- Cs2Cd2Te3 [C2/c]: r2SCAN+rVV10 volume 40.6 Å³ per atom
- ordered Hf0.75Ti0.25 [P-6m2]: r²SCAN volume 21.0 Å³ per atom
- LaAuO [R-3m]: optB86b-vdW volume 21.0 Å³ per atom
- SnTe [P63/mmc]: r2SCAN+rVV10 volume 32.1 Å³ per atom [measured: SnTe (Fm-3m): volume = 31.45 Å³/atom (diffraction)]
- chalcopyrite BeSiN2: HSE volume 8.3 Å³ per atom [measured: BeSiN2 (Pna21): volume = 8.36 Å³/atom (diffraction)]
- FeGaRh2O6 [R3]: r2SCAN+U volume 10.3 Å³ per atom
- SrTa2Nb2O6 [P4/mmm]: r²SCAN volume 12.7 Å³ per atom
- In7Ir9S24 [C2/m], non-spin-polarized: r2SCAN+rVV10 volume 20.4 Å³ per atom
- La3SnO6 [R-3]: r²SCAN volume 17.5 Å³ per atom
- Ag3GaAl5 [P3m1]: revTPSS volume 16.3 Å³ per atom
- ScIn17N18 [R3m]: r2SCAN+rVV10 volume 15.4 Å³ per atom
- Zr [R-3m]: r2SCAN+D4 volume 23.4 Å³ per atom [measured: Zr (Im-3m): volume = 23.72 Å³/atom (diffraction)]
- ordered Ge0.5Si0.5As [Cm]: r²SCAN volume 27.3 Å³ per atom
- Li3SnGe2 [Cmcm]: rev-vdW-DF2 volume 18.8 Å³ per atom
- cubic NiO: r2SCAN+U volume 9.2 Å³ per atom [measured: volume = 9.08 Å³/atom (diffraction)]
- Co3Mn5O9 [P21]: r2SCAN+U volume 11.9 Å³ per atom